SevenNet-0 (machine-learned potential) gives In6SnNi2Pd in Pm, monoclinic (remark: doubtful: it relaxed to a cell whose proportions differ from the given one's by over 8%; without LO-TO splitting) a top zone-centre optical mode of 196 cm⁻¹.
EAM (force field) gives CoAl2 in Fm-3m a c11 of 133.3 GPa, a c12 of 86.22 GPa and a c44 of 0.06 GPa.
r2SCAN predicts that C8H8BrNSe2 in P2_1, monoclinic (remark: doubtful) has a directionally averaged hole effective mass (harmonic mean) of 4.550 m₀.
LDA predicts that Ru3WZr2Si3 in Amm2, orthorhombic (remark: doubtful: it includes the strain energy of another functional's geometry) has a formation energy per atom of -0.7 eV/atom.
rVV10 gives C12H12S4 in P2_1/c, monoclinic (at 6 GPa) (remark: doubtful: the cell isn't fully relaxed; without LO-TO splitting) a top zone-centre optical mode of 3069 cm⁻¹.
HSE06 gives Zr4MoGa in P4/mcc (remark: without LO-TO splitting) a top zone-centre optical mode of 230 cm⁻¹.
r2SCAN+D3(BJ) gives HfSnS2Se2 in P2/m a ρ_calc of 5.864 g/cm3, an average nearest-neighbor distance of 2.599 Å, a lattice parameter a of 6.097 Å, a lattice parameter b of 3.698 Å, a unit-cell parameter c of 6.531 Å and a conventional unit cell angle β of 93.03 °.
mBEEF predicts that Pb2Ge3C in P3m1 (on the lattice of Sn2Ge3C) has a D(E) averaged from about 0.2 eV below to about 0.2 eV above E_F of 0.155 states/eV per atom.
PBEsol gives Pt7Ni5 in Pmm2 a D(E) averaged from about 0.4 eV below to about 0.4 eV above E_F of 1.443 states/eV per atom, a degree of spin polarisation around E_F of -39.37 %, a Hill shear modulus of 92.80 GPa, an isotropic Young's modulus in the Voigt–Reuss–Hill (VRH) scheme of 248.3 GPa, a largest local magnetic moment (spin contribution) of 0.797 μ_B and a Poisson's ratio (Hill) of 0.338.
PBEsol gives AlFeMnMo in F-43m, cubic a V/N of 12 Å³ per atom.
r2SCAN gives Hg3CdS2Se2 in R-3m a D(E) averaged from about 0.2 eV below to about 0.2 eV above E_F of 0.422 states/eV per atom.
HSE06 gives NiCu2O2 in C2/c, monoclinic (spins parallel) a magnetization M of 0.4 μB per atom.
r2SCAN predicts that GaMn2Ta in P4/mmm, tetragonal has a D(E) averaged from about 0.2 eV below to about 0.2 eV above E_F of 0.721 states/eV per atom, a mean magnitude of the group velocity on the Fermi surface of 2.775 10⁵ m/s, a degree of spin polarisation around E_F of -11.67 % and a largest local magnetic moment (spin contribution) of 2.258 μ_B.
LDA predicts that Mo3NbSe7Te in P3m1, trigonal (remark: doubtful: it includes the strain energy of another functional's geometry) has a formation energy per atom of -0.7 eV/atom.
PBEsol gives Zn3HgBe3Se7 in R3m, rhombohedral (on the lattice of Be3HgZn3S7) a directionally averaged hole effective mass (harmonic mean) of 0.502 m₀.
HSE06 predicts that GaIn3Mg2O8 in R-3m, rhombohedral (remark: doubtful: it includes the strain energy of another functional's geometry) has a formation energy per atom of -2.0 eV/atom.
r2SCAN gives SnCaS3 in Pm-3m, cubic (at 12 GPa) a D(E) averaged from about 0.2 eV below to about 0.2 eV above E_F of 0.300 states/eV per atom, a Hill shear modulus of 43.50 GPa, an isotropic Young's modulus in the Voigt–Reuss–Hill (VRH) scheme of 116.1 GPa, a c11 of 223.9 GPa, a c12 of 63.48 GPa and a c44 of 28.15 GPa.
PBEsol gives Zn3Mg2SSe4 in R3m, rhombohedral (-1.5% biaxial strain in the (10-10) plane) a directionally averaged hole effective mass (harmonic mean) of 0.362 m₀, an energy difference ΔE with respect to the unstrained lattice of 3.413 meV per atom and an average in-plane stress (σ_xx + σ_yy)/2 (tensile > 0) of -1.518 GPa.
optPBE-vdW gives C2H6O6 in P2_1/c, monoclinic (remark: doubtful: it relaxed to a cell whose proportions differ from the given one's by over 8%) an effective mass of electrons of 4.11 m₀.
MS2 gives GaBiSO6 in P312, trigonal a calculated band gap of 2.8 eV.
HSE06 gives Zn5Be2S7 in R3m, rhombohedral (+2% biaxial strain in the (0001) plane) a V/N of 19 Å³ per atom.
WC predicts that HfAl2BaO6 in R32, rhombohedral has an effective mass of electrons of 0.55 m₀.
PBEsol gives Ni2LaSb2 in I4/mmm, tetragonal (remark: without LO-TO splitting) a top zone-centre optical mode of 243 cm⁻¹.
PBEsol gives SnIn6Sr2 in P-3m1, trigonal a bulk modulus B_0 of 42 GPa.
HSE06 gives Zn2Cd5Se7 in R3m, rhombohedral (remark: doubtful: it includes the strain energy of another functional's geometry) a formation energy per atom of -0.8 eV/atom.
LDA predicts that Hf2Ti3W2N7 in R3m, rhombohedral has a D(E) averaged from about 0.4 eV below to about 0.4 eV above E_F of 0.449 states/eV per atom.
PBEsol predicts that AgTbLa2 in Imm2, orthorhombic (remark: not the ground state) has a V/N of 29 Å³ per atom.
MACE-MPA-0 (machine-learned potential) predicts that BaMgAg2As2O8 in P-3 has a Hill shear modulus of 27.95 GPa, an isotropic Young's modulus in the Voigt–Reuss–Hill (VRH) scheme of 74.52 GPa, a c11 of 134.0 GPa, a c12 of 78.04 GPa, a c13 of 45.29 GPa and a c33 of 90.94 GPa.
HSE06 predicts that hexagonal InNi2 has a V/N of 14 Å³ per atom. Experiment gives it a volume of 12.97 Å³/atom (diffraction).
HSE06 predicts that CdMgS2 in P3m1, trigonal (+2% biaxial strain in the (10-10) plane) has a V/N of 25 Å³ per atom.
r2SCAN predicts that Ni3Pt2Fe3 in R3m, rhombohedral has a magnetization M of 1.5 μB per atom.
TASK predicts that C6H6O7 in P212121 (at 1 GPa) (remark: doubtful) has a directionally averaged hole effective mass (harmonic mean) of 7.971 m₀.